When the (100) surface of Ba4ZnO (space group Cmcm) is calculated with PET-MAD, on structures that it relaxed and DFT didn't (remark: on (100), next to Ba), the barrier to splitting gaseous H2 by a learned potential, which relaxed the structures is 0.14 eV and the transition-state energy for splitting H2 by a learned potential, which relaxed the structures is 0.14 eV.
We ran r2SCANh on cubic In7Ga25N32 (space group P-43m, #215) (no spin) and found that its calculated band gap is 2.16 eV.
When the (10-11) hexagonal Fe3Al2Ge surface (space group P63/mmc, #194) is calculated with r²SCAN, the surface energy is 1.59 J/m2.
When hexagonal NbS (space group P-6m2, #187) is calculated with r2SCAN+rVV10 (remark: with most of the surface rearranged), the mean surface energy of the equilibrium shape is 1.40 J/m², the share of the equilibrium shape on its main form of face is 54 %, the flatness of the equilibrium shape is 1, the elongation of the equilibrium shape is 1.03, the sphericity of the equilibrium shape is 0.97 and the formation energy of a 5 nm particle is -0.946 eV per atom.
When orthorhombic Rb2SnP2 (space group Ibam, #72) is calculated with r²SCAN, the energy of formation is -0.48 eV/atom.
When triclinic PdSb7Te16F48 (space group P1, #1) is calculated with HSE, the calculated band gap is 0.34 eV.
We ran r²SCAN on tetragonal Ag2BeSiTe4 (space group I-4, #82) and found that its volume is 28.1 Å³/atom.
We ran the study of a defect (r2SCAN, along one configuration coordinate) on a Ga substitutional on Ni in cubic Mg6NiO8 (space group Fm-3m, #225) and found that its width of the defect's emission band at half its height, at 300 K is 0.54 eV and its defect's Huang-Rhys factor is 11.3.
We ran a search for surface states (r2SCAN) on chalcopyrite BeSnAs2 (space group I-42d, #122) (remark: may differ on a face or cut of like energy) and found that its calculated reach of empty surface states into the gap is 0.42 eV, its calculated reach of filled surface states into the gap is 0.00 eV and its calculated part of the gap that surface states fill is 0.42 eV.
We ran r²SCAN on a neutral Pd vacancy in monoclinic Zr2PdGa3 (space group Cm, #8) (Pd-rich) and found that its defect formation energy is 2.09 eV.
When BiSb3Te6 (alloy, R-3m) is measured, the band gap is 0.17 eV (FTIR absorption edge). When BiSb3Te6 (space group R3m) is calculated with r2SCAN+rVV10, the calculated band gap is 0.38 eV.
We ran r²SCAN on orthorhombic Ni2Pt5Si (space group Pbam, #55) and found that its shear modulus is 75 GPa and its Young's modulus is 203 GPa.